* GaSBr (Pmmn), sheet, 1 layer: PBE+D3(BJ) VBM depth below vacuum 6.35 eV
* YLuCl6, S substituting for Cl in a sheet, 1 in 24: PBEsol VBM depth below vacuum 7.37 eV
* Bi2Te2S (R3m), sheet, 2 layers: PBE+D3 (remark: doubtful) VBM depth below vacuum 4.64 eV
* WS2 (P63/mmc), sheet, 3 layers: LDA VBM depth below vacuum 5.37 eV [lab value: WS2 (R3m): ionisation energy = 5.74 eV (film, 1 layer)]